Formula, Symmetry, System, Theory, Remark, Result, experimental value
TaNb3CN3, Pmm2, +1% uniaxial strain along [001], rVV10, -, density of states within about 0.2 eV of the Fermi level 0.379 states/eV per atom, -
NbWS4, P-6m2, -1% biaxial strain in the (0001) plane, PBE+D3(BJ), -, "density of states within about 0.2 eV of the Fermi level 0.413 states/eV per atom; energy relative to the unstrained cell 3.153 meV/atom; mean in-plane stress, positive in tension -2.814 GPa", -
magnesium silicon nitride (MgSiN2), P-6m2, -, PBE+D3+SOC, -, theoretical band gap 0.00 eV, "MgSiN2 (wurtzite-type superstructure, orthorhombic, Pna21): band gap = 5.6 eV (powder, X-ray absorption and emission spectroscopy)"
YScGaN3, Imm2, on the lattice of YScAlN3, AM05, -, theoretical band gap 0.74 eV, -
ZrSnSe3Te, -, "2D form, +1.5% biaxial strain in its plane", PET-OMAD-S (machine-learned potential), -, lowest optical phonon at the zone centre (negative if imaginary) 39.82 cm⁻¹, -
scandium oxide (Sc2O3), R-3c, -, rigid-ion Morse (force field), without LO-TO splitting, highest zone-center phonon frequency 755 cm⁻¹, "Sc2O3 (Ia-3): highest zone-centre phonon = 669 cm⁻¹ (powder, Raman)"
VHfS2Se2, -, "2D form, +1% biaxial strain in its plane", DFT-PBEsol, -, theoretical band gap 0.00 eV, -
cadmium germanium arsenide (CdGeAs2), Amm2, -1% biaxial strain in the (001) plane, DFT-PBE, -, lattice constant a 8.397 Å; lattice constant b 8.303 Å; lattice constant c 12.23 Å; density 5.217 g/cm³; mean distance to the nearest neighbour 2.513 Å; shortest distance from Ge to its first shell of neighbours 2.446 Å, unstrained CdGeAs2 (I-42d): density = 5.6 g/cm³ (crystalline state)
ZrSnTe4, -, "2D form, -2% biaxial strain in its plane", DFT-PBEsol, -, theoretical band gap 0.00 eV, -
Li4Ga4S3Se5, P3m1, on the lattice of In4Ga4S3Se5, optB86b-vdW, -, density of states within about 0.4 eV of the Fermi level 0.307 states/eV per atom, -
TaNbN2, P2/m, -, DFT (LDA), -, density of states within about 0.4 eV of the Fermi level 0.421 states/eV per atom, -
Al4PN3, P-43m, -, DFT-PBE, -, volume 12.8 Å³ per atom, -